Heusler Pd2ZrAl: calculated and measured properties

Band gap
- experiment: 0 eV (Heusler, a metal, no gap)
- calculated, r2SCAN meta-GGA: 0.00 eV
- calculated, DFT (PBE): 0.00 eV
- calculated, HSE06 hybrid DFT: 0.00 eV
- calculated, DFT (PBEsol): 0.00 eV
- calculated, SCAN: 0.00 eV
- calculated, PBEsol+SOC: 0.00 eV
- calculated, WC: 0.00 eV
- calculated, v2-sregTM: 0.00 eV
- calculated, PBEsol+DMFT: 0.00 eV
- calculated, revTPSS: 0.00 eV
- calculated, MS-B86bl: 0.00 eV
- calculated, r2SCAN+rVV10: 0.00 eV
- calculated, DFT-LDA: 0.00 eV
- calculated, LDA+SOC: 0.00 eV

Lattice constant a
- experiment: 6.39 Å (L2_1, polycrystal, powder XRD Rietveld)
- experiment: 6.406 Å (polycrystal, powder XRD)
- calculated, OFR2: 6.396 Å
- calculated, SCAN: 6.397 Å
- calculated, RPBE: 6.506 Å
- calculated, r2SCAN meta-GGA: 6.423 Å
- calculated, DFT (PBEsol): 6.385 Å
- calculated, HSE06 hybrid DFT: 6.418 Å
- calculated, r2SCAN0: 6.399 Å
- calculated, optB88-vdW: 6.454 Å
- calculated, revPBE+D3: 6.347 Å
- calculated, rev-vdW-DF2: 6.426 Å
- calculated, PBE0: 6.419 Å
- calculated, vdW-DF3-opt2: 6.419 Å
- calculated, DFT-LDA: 6.332 Å
- calculated, DFT (PBE): 6.461 Å